formula	space group	system	functional	remark	result	observed
Mg4HgS5	Cmc21	-	DD-RSH-CAM	-	calculated fundamental gap at the DD-RSH-CAM level 4.23 eV	-
ReTaSi (110)	Ima2	-	DFT-r2SCAN	-	work function Φ 4.25 eV	-
MoHfSi	Pnma	-	RPBE	-	DFT (RPBE) adsorption energy for N* -2.21 eV	-
ZnPd2	Pnma	-	DFT-r2SCAN	-	formation energy -0.48 eV atom⁻¹	-
Dy2Cu12Ga5	R-3m	(01-12) surface	DFT-r2SCAN	-	work function Φ 4.00 eV	-
Ta5HfC5	C2/m	neutral Ta vacancy	r2SCAN with the RPA's correction	-	tantalum vacancy energy E_vac with the random-phase approximation (RPA) correction 3.99 eV	-
Ti7SiN8	Fm-3m	interstitial N	DFT-r2SCAN	-	excess volume of the cell with one added N atom over the pristine cell 14.5 Å3; change in total magnetic moment of the cell on adding one N atom 0.57 μB	-
Hf3CeO8 (-112)	P-1	-	DFT-r2SCAN	-	surface energy per unit area 1.19 J/m²	-
CuGa5Se8	C2	-	DFT-r2SCAN	-	calculated density 5.17 g/cm^3; signed distance to the hull of all other phases (positive above) -5 meV per atom; E_coh 3.41 eV atom⁻¹	-
CrWO4	Cmmm	-	DFT-r2SCAN	-	calculated density 7.92 g/cm^3; signed distance to the hull of all other phases (positive above) 42 meV per atom; E_coh 6.11 eV atom⁻¹	-
CoBiSb14Te24	Cm	-	r2SCAN+rVV10	the magnetic order is undecided	net spin moment 0.08 Bohr magnetons per atom	-
InRhLi4	P21/m	-	DFT-r2SCAN	-	G 16 GPa; modulus of elasticity in tension 44 GPa	-
Ti2ZrO6 (10-12)	P-31m	-	DFT-r2SCAN	-	surface energy per unit area 1.04 J/m²	-
Ti15LuO32	P-4m2	-	r2SCANh	the magnetic order is undecided	net spin moment 0.02 Bohr magnetons per atom	-
NaAg7Cd4Si4Te8Se8	P1	-	r2SCAN+rVV10	-	mean atomic volume 28.0 Å³/atom	-
NaAg23S8F8	P1	-	evGW0	-	calculated electronic band gap 1.57 eV	-
Rb3ScV2O8	P-3m1	-	r2SCAN+rVV10	-	formation energy -2.82 eV atom⁻¹	-
ScV3O9	C2/c	-	r2SCAN+rVV10	-	net spin moment 0.00 Bohr magnetons per atom	-
Bi2GaBa (101)	I4/mmm	-	r2SCAN+rVV10	-	surface energy per unit area 0.46 J/m²	-
PdAcSi3	I4mm	-	DFT-r2SCAN	-	net spin moment 0.00 Bohr magnetons per atom	-
Ti4BN2	Cmcm	-	DFT-r2SCAN	-	bulk modulus K 229 GPa	-
KAlMo2O8	P-3m1	-	DFT-HSE06	-	calculated electronic band gap 5.40 eV	-
Sc4C (01-14)	P-3m1	-	r2SCAN+rVV10	-	surface energy per unit area 1.36 J/m²	-
CuInSeS	I212121	-	DFT-r2SCAN	-	formation energy -0.60 eV atom⁻¹	-
ScCu2Te3	C2/m	-	DFT-r2SCAN	-	mean atomic volume 25.2 Å³/atom	-
β-ZnC2O4	-	-	a hybrid's calculation of manganese's light (HSE06 ΔSCF on r2SCAN+U's structure, scaled to measurement)	-	photon energy of Mn(II) emission 1.462 eV	-
ordered MgGe0.5Si0.5N2 (110)	Pmn21	-	DFT-r2SCAN	-	surface energy per unit area 1.71 J/m²	-
InMgLiO3	Imm2	-	r2SCAN+rVV10	-	net spin moment 0.00 Bohr magnetons per atom	-
Sn2Au3Yb2	R-3m	-	r2SCAN+rVV10	-	mean atomic volume 21.9 Å³/atom	volume = 21.99 Å³/atom (294 K, diffraction)
Cu8YSr7O16	I4/mmm	-	r2SCAN+U	-	formation energy -2.06 eV atom⁻¹	-
Al10Pd2La	Fmmm	-	DFT-r2SCAN	-	bulk modulus K 100 GPa	-
Hg7PtAs16	P-1	-	r2SCAN+rVV10	-	calculated density 8.46 g/cm^3; signed distance to the hull of all other phases (positive above) 139 meV per atom; E_coh 2.45 eV atom⁻¹; density of states at the Fermi level 0.20 per eV per atom	-